When the rhombohedral ordered Ga0.2Al0.8P0.8As0.2 (11-20) surface [R3m, rhombohedral] (film 7.8 angstroms in thickness) is calculated with SCAN, the ionization energy is 5.86 eV.

When the (11-20) surface of SnGeTe2 [R3m] (6.4 Å film) is calculated with PBEsol, the ionization energy is 4.61 eV.

We ran HSE06@PBE on the (11-20) surface of SnSiC2 [R3m] (10.0 Å film) and found that its ionization energy is 5.49 eV.

We ran r2SCAN on a 2D sheet of monoclinic ordered MoTe1.5S0.5 [Cm, monoclinic] (1-layer) (remark: doubtful) and found that its ionization energy is 4.86 eV.

We ran MS2 on the (010) face of orthorhombic tin(II) sulfide (SnS) [Pnma, orthorhombic] (film 6.0 angstroms in thickness) and found that its ionization energy is 4.97 eV. As measured, SnS (Pnma) has an ionisation energy of 4.71 eV (single crystal, 300 K, XPS).

We ran HSE06@PBE on the trigonal ordered CdSe0.5Te0.5 (11-20) surface [P3m1, trigonal] (film 4.5 angstroms in thickness) and found that its ionization energy is 6.24 eV.

When the B1 lithium chloride (001) surface (film 7.7 angstroms in thickness) is calculated with r2SCAN+D3(BJ), the ionization energy is 7.34 eV.

When a 2D sheet of monoclinic ordered Sb2S1.5Se0.5Te [Pm, monoclinic] (3-layer) is calculated with PBE+D3(BJ) (remark: doubtful), the ionization energy is 4.66 eV.

We ran vdW-DF-C09 on the (001) surface of rock-salt CsCl [Fm-3m] (3.4 Å film) and found that its ionization energy is 5.29 eV. As measured, CsCl (Pm-3m) has an ionisation energy of 7.71 eV (photoelectric threshold).

We ran PBE on the rhombohedral Sn2SiC (11-20) surface [R3m, rhombohedral] (film 3.8 angstroms in thickness) and found that its ionization energy is 4.30 eV.

We ran HSE06@PBE on the (001) face of cubic tin(IV) sulfide (SnS2) [Fd-3m, cubic] (film 7.8 angstroms in thickness) and found that its ionization energy is 6.61 eV. Measurements on SnS2 (2H polytype, hexagonal layered, P-3m1) find an ionisation energy of 6.44 eV (single crystal, (001) face, 300 K, XPS valence band and secondary electron cut-off).

When the (010) surface of Ge2Sb2Te5 [Cm] (6.0 Å film) is calculated with WC, the ionization energy is 4.55 eV.

When a 2D sheet of hexagonal ordered GaSe0.5S0.5 [P6_3mc, hexagonal] (3-layer) is calculated with LDA (remark: doubtful), the ionization energy is 5.39 eV.

We ran HSE06@PBE on the (110) surface of rutile ZnF2 [P42/mnm] (6.7 Å film) and found that its ionization energy is 10.45 eV.

We ran r2SCAN+D3(BJ) on the monoclinic SnSi2CGe2 (010) surface [Cm, monoclinic] (film 3.7 angstroms in thickness) and found that its ionization energy is 5.02 eV.

We ran PBEsol on a sheet of Si4H (with Cl for the outermost H) and found that its ionization energy is 5.46 eV.